First-principles data

compound, symmetry, system, observed, theory, result
CuFeBi, P4/nmm, +0.8% uniaxial strain along [001], -, DFT-r2SCAN, net spin moment 0.91 Bohr magnetons per atom
WMoNb2Se8, Pm, ε_biax = -2% in the (001) plane, -, rev-vdW-DF2, V/N 20.5 A^3/atom
Zn4MgSe2Te3, R3m, "+2% uniaxial deformation along [11-20], cell otherwise fixed", -, DFT-HSE06, calculated minimum direct band gap 1.511 eV
Rh2CaSrO6, C2/m, -, -, DFT-HSE06, net spin moment 0.20 Bohr magnetons per atom
AuHgNi10, C2/m, applied [010]–[100] shear of +4.5%, -, DFT-PBEsol, average distance from each atom to its closest neighbor 2.445 Å; shortest bond length from Au to its first coordination sphere 2.495 Å; largest Au–ligand distance in the first coordination shell 2.610 Å
ScTlF6, R-3, -, -, DFT-PBEsol, electron effective mass 0.87 m₀
wurtz-stannite GaCd2AgS4, -, -3.6% strain applied along the [001] axis, "unstrained GaCd2AgS4 (Pmn21): volume = 23.30 Å³/atom (293 K, diffraction)", DFT-PBEsol, V/N 22.6 A^3/atom
PtAgCsF6, P312, lattice fixed to that of RbAgPtF6, -, DFT-r2SCAN, elastic constant C11 51.91 GPa; elastic constant C12 60.22 GPa; elastic constant C13 31.99 GPa; elastic constant C33 27.14 GPa; elastic constant C44 16.92 GPa
Si2H2Cl4, P21/c, +1.5% uniaxial strain along [001], -, r²SCAN+rVV10, V/N 22.7 A^3/atom
SrBa3Ge2O8, Amm2, applied [100]–[010] shear of +3%, -, mBJ, electron effective mass 0.51 m₀
FeIrHfB2, I-4m2, -, -, HISS, V/N 11.3 A^3/atom
Pd6YSb, P4/mmm, +1.2% strain applied along the [001] axis, -, DFT-r2SCAN, V/N 16.8 A^3/atom
Tl2PtF6, P-3m1, +1.5% strain applied along the [1-100] axis, -, DFT-r2SCAN, calculated band gap E_g 2.63 eV
alpha-cristobalite germanium(IV) oxide, -, "-2.4% uniaxial deformation along [110], cell otherwise fixed", unstrained GeO2 (amorphous): refractive index = 1.607 (at 589 nm), G0W0+BSE, lowest direct exciton binding energy 0.805 eV; refractive index n at 589 nm with electron-hole interaction 1.739
Zr3Sr4O10, I4/mmm, -, -, DFT-PBEsol, hole eff. mass (directional harmonic avg.) 1.343 m₀
β-MnO2, P42/mnm, -0.75% biaxial strain in the (001) plane, -, DFT-PBEsol, net spin moment 0.00 Bohr magnetons per atom
TiHf4S5Se5, P3m1, ε_biax = +1% in the (0001) plane, -, r²SCANh, calculated band gap E_g 0.85 eV
Pd4B, R-3m, -, -, PET-OMAD-S (machine-learned potential), V/N 13.5 A^3/atom
SmHO2, P21/m, -, -, DFT-r2SCAN, maximum local spin moment 4.845 Bohr magnetons
SnMgCs2Te4, I-42m, -, -, DFT-PBEsol, elastic constant C13 7.67 GPa; elastic constant C33 44.90 GPa; elastic constant C44 8.20 GPa; Poisson's ratio ν_H in the Hill approximation 0.274; polycrystalline longitudinal elastic wave velocity v_l 2.385 km s⁻¹; S-wave velocity of the polycrystalline material 1.331 km s⁻¹
NbCs3O4, I-42m, -, -, DFT-r2SCAN, hole eff. mass (directional harmonic avg.) 2.704 m₀; VRH shear modulus G 5.86 GPa; Young's modulus (Voigt–Reuss–Hill average) 16.45 GPa; elastic constant C11 37.70 GPa; elastic constant C12 22.42 GPa
BiInCsH, P3m1, ε_biax = +2% in the (0001) plane, -, DFT-HSE06, reflectance R at λ = 589 nm 26.18 %; refractive index at 589 nm 2.982; extinction coefficient at 589 nm 0.550; refractive index at 193 nm 1.253; extinction coefficient at 193 nm 1.632
ScKSe2, P4/mbm, -, -, DFT-PBEsol, V/N 27.3 A^3/atom
Al6N3P2As, Pmm2, P = 4 GPa, -, DFT-r2SCAN, largest Al–ligand distance in the first coordination shell 2.361 Å; (V − V_0)/V_0 -3.165 %